Calculated properties

Within PET-OMAD-S (machine-learned potential), Ge7Si3 (R3m) (remark: without LO-TO splitting) is found to have a top zone-centre optical mode of 465 1/cm. orthorhombic La-123 was studied in LAK, where its DOS near EF (about ±0.4 eV) equals 0.281 states/eV per atom. Bi1 Cu6 Zn1 (Pmm2, #25) (ε_biax = +2% in the (010) plane) was studied in r2SCAN, where its longest Cu–X distance (X = first-shell neighbor) equals 3.092 Å and its out-of-plane strain normal to (010) equals -3.114 %. Within EAM (force field), Au1 Mg1 Pd6 (P4/mmm, #123) is found to have a cell volume per atom of 15.7 Å^3/atom. Within PBEsol, ordered Ta0.5Nb0.5C (P-6m2, #187) is found to have a DOS near EF (about ±0.2 eV) of 0.436 states/eV per atom and an average band velocity magnitude at EF of 6.087 10⁵ m/s. ordered W0.5Mo0.5SSe (P-6m2, #187) was studied in SCAN, where its hole effective mass (harmonic mean over directions) equals 0.725 m₀. Within AM05, cubic perovskite CsCaCl3 (Pm-3m) is found to have a calculated smallest valence-to-conduction band gap at the same k-point of 5.664 eV. Within LDA, Mn1 Rb2 Se2 (Ibam, #72) is found to have a largest atomic spin magnetic moment of 4.624 μB. Within PET-OMAD-S (machine-learned potential), RhTe (rhodium monotelluride) (Fm-3m, #225) is found to have a polycrystalline shear modulus in the Voigt-Reuss-Hill approximation of 28.36 GPa, an E_VRH of 79.03 GPa and a total energy with respect to the P63/mmc structure of 252.5 meV atom⁻¹. fluorite-type PtAl2 (Fm-3m) was studied in SCAN, where its DOS near EF (about ±0.2 eV) equals 0.370 states/eV per atom and its average band velocity magnitude at EF equals 10.51 10⁵ m/s. Within PBEsol, AlB2-type tantalum diboride (P6/mmm, #191) is found to have a cell volume per atom of 9.1 Å^3/atom. Experiment gives it a volume of 8.90 Å³/atom (diffraction). Within SevenNet-0 (machine-learned potential), C4 Sr1 Zr1 (C2/m, #12) is found to have a lowest zone-centre optic mode frequency (negative when imaginary) of 101.9 1/cm. NbWCN (Pmm2) (-4.5% biaxial strain in the (010) plane, other dimensions held) was studied in LDA, where its DOS near EF (about ±0.2 eV) equals 0.114 states/eV per atom. ZrC (zirconium carbide) (Fm-3m, #225) (keeping the ZrN lattice) was studied in PBE, where its DOS near EF (about ±0.2 eV) equals 0.142 states/eV per atom, its polycrystalline shear modulus in the Voigt-Reuss-Hill approximation equals 192.5 GPa, its E_VRH equals 473.1 GPa, its elastic stiffness coefficient c11 equals 615.0 GPa, its elastic stiffness coefficient c12 equals 129.3 GPa and its elastic stiffness coefficient c44 equals 164.7 GPa. In experiments on unstrained ZrC (Fm-3m), the shear modulus is 172 GPa (single crystal, 298 K, carbon-deficient, C/Zr 0.94-0.89), the Young's modulus is 400 GPa (298 K) and the C11 is 470 GPa (roughly, at room temperature, from phonon dispersion curves). In experiments on unstrained ZrC (rock salt, Fm-3m), the C12 is 98.7 GPa (single crystal) and the C44 is 159.3 GPa (single crystal). C1 Se1 Si2 Te5 (P3m1, #156) (2 GPa) was studied in HSE06, where its calculated bandgap equals 0.00 eV. ordered PbHf0.5Ti0.5O3 (R3m, #160) was studied in PBE, where its electron effective mass equals 1.18 m₀. Ba2 Fe1 Hg1 O4 (P4/mmm, #123) was studied in RPBE (remark: doubtful: it includes the strain energy of another functional's geometry), where its formation energy per atom equals -1.81 eV atom⁻¹. Ca1 Cd1 F4 (Cmmm, #65) was studied in PBEsol, where its polycrystalline shear modulus in the Voigt-Reuss-Hill approximation equals 20.52 GPa and its E_VRH equals 56.55 GPa. Within PBE0@PBE, Al2 Ga3 In1 P6 (P-4m2, #115) is found to have a calculated bandgap of 2.74 eV. ordered Cd0.625Hg0.125Zn0.25Se (P3m1, #156) (+1% strain applied along the [0001] axis) was studied in PBE, where its unit cell dimension a equals 4.289 Å, its cell parameter along the c axis equals 28.62 Å, its density equals 5.554 g/cc, its mean nearest-neighbour distance equals 2.623 Å, its shortest bond length from Cd to its first coordination sphere equals 2.665 Å and its longest Cd–X distance (X = first-shell neighbor) equals 2.696 Å. Al2O3 (alumina) (R-3, #148) (ε_biax = -1.5% in the (0001) plane) was studied in PBE (remark: without LO-TO splitting), where its top zone-centre optical mode equals 736 1/cm. Measurements on unstrained Al2O3 (corundum, R-3c) find a highest zone-centre phonon of 751 cm⁻¹ (ceramic, Raman backscattering). Nb1 O5 Ta1 (Cmcm, #63) (8 GPa) was studied in rSCAN, where its cell volume per atom equals 15.9 Å^3/atom. Lu3AlO6 (Pm) was studied in SevenNet-l3i5 (machine-learned potential), where its lowest zone-centre optic mode frequency (negative when imaginary) equals -215.6 1/cm. Within PBE+D3(BJ), Mg3ZnS4 (Pm-3m) is found to have a cell volume per atom of 16.8 Å^3/atom.